Simulation summary

A neutral vacancy on the Zn sublattice (VZn) in Zn2Ni3Ce (P6/mmm) was studied in DFT-r2SCAN, where its net magnetic moment of the vacancy supercell relative to the pristine supercell equals 1.79 Bohr magnetons. Within DFT-HSE06, V2CuO6 (P-1) (remark: the magnetic order is undecided) is found to have a maximum magnetic moment on an individual atom of 0.76 Bohr magnetons and a saturation magnetization of 0.10 T. When V2CuO6 (P-1) is measured, the ordered moment is 0.72 μB (triclinic, for Cu, 0 K, powder neutron diffraction with NMR extrapolation). The In self-interstitial (In_i) in luzonite-type Ga3InAs4 was studied in a hydrogen-like model (on r²SCAN+rVV10's band mass) (remark: a hydrogen-like estimate), where its depth of the defect donor level below the conduction band edge (DD-RSH-CAM functional) equals 0.00 eV. Within DFT-r2SCAN, TiV3 (Cmmm) is found to have a magnetic moment of 0.00 Bohr magnetons per atom.